Simulation summary

Au2N2C2SO [Pm] by rVV10 → volume 18.1 Å³/atom
Sn2CaAs [P4/mmm] by r2SCAN → volume 24.9 Å³/atom
AlIn6As6Sb [R3m] by PET-MAD-S 1.6 (machine-learned potential) → volume 28.5 Å³/atom
HgGa2SeTe3 [P1] by r2SCAN → volume 31.1 Å³/atom
InTi4C2S [P-6m2] by r2SCAN → volume 13.7 Å³/atom
AlMoSi [Fdd2] by PET-OMAD-S (machine-learned potential) → volume 14.0 Å³/atom
TaSb2N3 [P4/mmm] by MACE-MPA-0 (machine-learned potential) → volume 15.1 Å³/atom
Mg2BaLi2Si2 [R-3m] by LDA → volume 21.3 Å³/atom; vs expt.: volume = 22.52 Å³/atom (293 K, diffraction)
Mo2Hf2CN2 [Imm2] by PBEsol → volume 12.0 Å³/atom
PbGe2 [P-3m1] by PBEsol → volume 28.6 Å³/atom
IrMg2Si2 [P4/mbm] by PBEsol → volume 16.0 Å³/atom
Pt3TaMg2 [P4/mmm] by HSE06 → volume 15.7 Å³/atom
AlInMgTe4 [I-4], uniaxial strain ε = -2% along [100] by PBEsol → volume 32.7 Å³/atom
SnHf2SSe5 [P3m1] by r2SCAN+rVV10 → volume 25.2 Å³/atom
In2PAs [P3m1], +2.4% biaxial strain in the (0001) plane by OFR2 → volume 27.6 Å³/atom
Tl2PdF6 [Fm-3m] by BLYP → volume 19.6 Å³/atom
Cd2MgS2Se [Imm2] by MS-PBEl → volume 26.2 Å³/atom
orthorhombic GeSe, under biaxial strain of -1% in the (001) plane by rVV10 → volume 24.8 Å³/atom; vs expt.: unstrained GeSe (Pnma): volume = 22.91 Å³/atom (diffraction)
fluorite-type PtGa2 [Fm-3m], +1% uniaxial strain along [001] by PBEsol → volume 17.3 Å³/atom; vs expt.: unstrained PtGa2 (Fm-3m): volume = 17.21 Å³/atom (diffraction)
SrPbO3 [C2/m] by r2SCAN → volume 16.5 Å³/atom; vs expt.: SrPbO3 (Pnma): volume = 14.54 Å³/atom (diffraction)
Zn2LaBaGe2 [P-3m1] by rMS-RPBEl → volume 25.5 Å³/atom
K2PbGeBr6 [R3], at 1.5 GPa by HSE06 → volume 33.7 Å³/atom
Sc2SbBi [P63/mmc], +1.5% biaxial strain in the (0001) plane by r2SCAN → volume 27.0 Å³/atom
Ag5Sr [F-43m], 1.5 GPa by HSE06 → volume 21.0 Å³/atom; vs expt.: Ag5Sr (P6/mmm) at ambient pressure: volume = 21.47 Å³/atom (diffraction)